DFT results

r²SCAN gives trigonal Pt2Ge [#157] a density of states within about 0.4 eV of the Fermi energy of 0.204 states/eV per atom. In experiments on FeAl (Pm-3m), the ordered moment is 0 μB (for Fe). PBEsol gives cubic FeAl [#221] a density of states within about 0.4 eV of the Fermi energy of 1.169 states/eV per atom, an electron spin polarization in an energy window around EF of -57.82 % and a maximum spin magnetic moment on a single atom of 0.696 μB. r²SCAN+SOC predicts that Pb substituting for As in Pd3As [P1] (1 in 8) has a density of states within about 0.4 eV of the Fermi energy of 0.426 states/eV per atom. PBEsol predicts that a neutral Zr-on-Hf antisite in Sc4Hf3ZrN8 [R-3m] (32-atom cell) has a density of states within about 0.4 eV of the Fermi energy of 0.225 states/eV per atom. rVV10 predicts that arsenic incorporated on the sulfur sublattice (next to 2 Sn and 1 Zr) in monoclinic ZrTiSn2S8 [#10] (1 in every 16 substituted) has a density of states within about 0.4 eV of the Fermi energy of 0.323 states/eV per atom. r²SCAN predicts that monoclinic Mg3Au2In3Ge [#8] has a density of states within about 0.4 eV of the Fermi energy of 0.313 states/eV per atom. r²SCAN+SOC gives silicon incorporated on the aluminum sublattice in cubic Y3AlN [#221] (1 in every 8 substituted) a density of states within about 0.4 eV of the Fermi energy of 0.408 states/eV per atom. PBEsol predicts that niobium incorporated on the zirconium sublattice (next to 6 Hf and 6 Zr) in hexagonal HfZr2 [#189] (1 in every 24 substituted) has a density of states within about 0.4 eV of the Fermi energy of 1.144 states/eV per atom. PBEsol predicts that hafnium incorporated on the yttrium sublattice in rhombohedral Y2AsSb [#166] (1 in every 14 substituted) has a density of states within about 0.4 eV of the Fermi energy of 0.190 states/eV per atom. r²SCAN predicts that Ru substituting for Fe (14-fold site) in ZrFe3Ge2 [P63/mmc] (1 in 18) has a density of states within about 0.4 eV of the Fermi energy of 0.642 states/eV per atom, an electron spin polarization in an energy window around EF of -13.42 %, a total spin magnetic moment of the cell of 38.29 μB and a maximum spin magnetic moment on a single atom of 2.858 μB. r²SCAN+SOC predicts that tetragonal TiNb2TaC4 [#123] has a density of states within about 0.4 eV of the Fermi energy of 0.317 states/eV per atom. LDA gives orthorhombic La2Hf [#71] a density of states within about 0.4 eV of the Fermi energy of 1.551 states/eV per atom. WC gives bismuth incorporated on the copper sublattice in tetragonal Mg4CuO5 [#139] (1 in every 5 substituted) a density of states within about 0.4 eV of the Fermi energy of 0.173 states/eV per atom, a total spin magnetic moment of the cell of 0.006 μB and a maximum spin magnetic moment on a single atom of 0.001 μB. N12 gives La3IrIn3Sn2 [P31m] a density of states within about 0.4 eV of the Fermi energy of 0.510 states/eV per atom. r²SCAN+rVV10 predicts that rhombohedral Co3Ni2Cu3 [#160] has a density of states within about 0.4 eV of the Fermi energy of 0.774 states/eV per atom, an electron spin polarization in an energy window around EF of -59.40 % and a maximum spin magnetic moment on a single atom of 1.943 μB. r²SCAN predicts that MoRu4Ni3 [Pmm2] has a density of states within about 0.4 eV of the Fermi energy of 1.118 states/eV per atom, an arithmetic mean of the Voigt and Reuss shear moduli of 106.5 GPa, a Young's modulus (Voigt–Reuss–Hill average) of 283.6 GPa, a Voigt-Reuss-Hill Poisson ratio ν_VRH of 0.331, a longitudinal acoustic velocity (polycrystalline average) of 6.180 km s⁻¹ and a polycrystalline shear wave velocity of 3.107 km s⁻¹. PBEsol predicts that aluminum incorporated on the silicon sublattice (site 7 of 8) in monoclinic RuCoNi6Si8 [#6] (1 in every 16 substituted) has a density of states within about 0.4 eV of the Fermi energy of 0.286 states/eV per atom. r²SCAN+SOC gives a neutral Sn vacancy in CaLa2CSn [P4/mmm] (30-atom cell) a density of states within about 0.4 eV of the Fermi energy of 0.388 states/eV per atom. r²SCAN+SOC gives a neutral missing copper atom in orthorhombic RhCuZn6 [#25] (32 atoms per supercell) a density of states within about 0.4 eV of the Fermi energy of 0.298 states/eV per atom. r²SCAN+SOC predicts that Zr2RhPt3Si4 [P-4m2] has a density of states within about 0.4 eV of the Fermi energy of 0.237 states/eV per atom. Measurements on YNi3 (R-3m) find an ordered moment of 0.073 μB (for Ni, neutron diffraction). r²SCAN gives monoclinic YNi3 [#12] a density of states within about 0.4 eV of the Fermi energy of 0.803 states/eV per atom, an electron spin polarization in an energy window around EF of -32.31 % and a maximum spin magnetic moment on a single atom of 0.373 μB. OFR2 gives a neutral missing lanthanum atom (14-fold site) in orthorhombic La3Pd [#63] (24 atoms per supercell) a density of states within about 0.4 eV of the Fermi energy of 1.371 states/eV per atom. r²SCAN+SOC gives Sn substituting for Sb (next to 5 In and 1 Sb) in In3AsSb2 [C2/m] (1 in 8) a density of states within about 0.4 eV of the Fermi energy of 0.373 states/eV per atom. HSE06 gives hexagonal RuB [#187] a density of states within about 0.4 eV of the Fermi energy of 0.208 states/eV per atom. PBEsol gives orthorhombic CoNiIn6 [#31] (remark: doubtful: the average over energy may be far from the value at the Fermi level itself, and can even change the other way) a density of states within about 0.4 eV of the Fermi energy of 0.469 states/eV per atom. HSE06 gives molybdenum incorporated on the vanadium sublattice (site 2 of 3) in tetragonal V7Ir [#139] (1 in every 28 substituted) a density of states within about 0.4 eV of the Fermi energy of 0.697 states/eV per atom. HSE06 predicts that potassium incorporated on the niobium sublattice in hexagonal Nb3S4 [#176] (1 in every 12 substituted) has a density of states within about 0.4 eV of the Fermi energy of 0.261 states/eV per atom. HSE06 predicts that cadmium incorporated on the magnesium sublattice in orthorhombic MgPtPdAu [#47] (1 in every 8 substituted) has a density of states within about 0.4 eV of the Fermi energy of 0.370 states/eV per atom. rVV10 gives indium incorporated on the aluminum sublattice (next to 6 Al, 2 Cu, 4 Ni and 2 Pt) in tetragonal PtNi2Cu3Al6 [#107] (16.7% In doping) a density of states within about 0.4 eV of the Fermi energy of 0.281 states/eV per atom. MS0 predicts that tetragonal RuSn2 [#140] has a density of states within about 0.4 eV of the Fermi energy of 0.636 states/eV per atom. HSE12s predicts that a neutral selenium-on-platinum antisite (site 2 of 2) in trigonal Zr2Pt3Se10 [#164] (45 atoms per supercell) has a density of states within about 0.4 eV of the Fermi energy of 0.098 states/eV per atom. PBEsol predicts that tetragonal TaNb2Mo3 [#123] has a density of states within about 0.4 eV of the Fermi energy of 0.705 states/eV per atom.